PBEsol gives a (100)-oriented SnSi2CGe2 surface (space group I-4m2, tetragonal) (7.3 Å thick layer) a mean NN distance of 2.239 angstrom, a slab thickness between the outermost nuclei of 6.638 angstrom and a minimum atomic pair distance r_min of 1.865 angstrom.
MACE-MPA-0+D3(BJ) (machine-learned potential) predicts that Na2BiSbO6 (space group R3, rhombohedral) has a polycrystalline shear wave velocity of 2.511 km s⁻¹ and a Debye temperature from elastic constants of 349.3 K.
PBEsol gives a (11-20)-oriented L11 CoPt surface (6.7 Å thick layer) a surface energy per unit area of 2.40 J/m^2.
HSE06 predicts that a (11-20)-oriented LiInTe2 surface (space group P3m1, trigonal) (11.3 Å thick layer) has a valence band maximum below the vacuum level of 5.90 eV.
PBE+D4 predicts that a (101)-oriented slab of CuO (approximately 8 Å thick) has a calculated band gap E_g of 0.00 eV.
rVV10 gives Sn2Ge6TeSSe6 (space group Cm) an average volume per atom of 26.3 Å³ per atom.
PET-MAD-S 1.6+D3(BJ) (machine-learned potential) gives a (11-20)-oriented Mg2AsI surface (space group R3m, rhombohedral) (8.8 Å thick layer) a surface energy per unit area of 0.43 J/m^2.
LAK predicts that a neutral Te vacancy defect in NaSbTe2 (space group R-3m, rhombohedral) (28-atom cell, μ_i = μ_i(pure element)) (remark: doubtful: it includes the strain energy of another functional's geometry) has a formation enthalpy of 1.57 eV.
PBE predicts that a (110)-oriented rocksalt ZrN surface (6.4 Å thick layer) has a density of states within about 0.2 eV of the Fermi energy of 0.471 states/eV per atom.
PBEsol predicts that GaN has an average volume per atom of 11.4 Å³ per atom. Experimentally, it has a volume of 11.52 Å³/atom (diffraction).
PBE gives a (11-20)-oriented Au2InSnSb2 surface (space group R3m, rhombohedral) (4.8 Å thick layer) a work function Φ of 4.24 eV.
PBEsol gives a (001)-oriented Pt surface (3.9 Å thick layer) a density of states within about 0.2 eV of the Fermi energy of 1.766 states/eV per atom.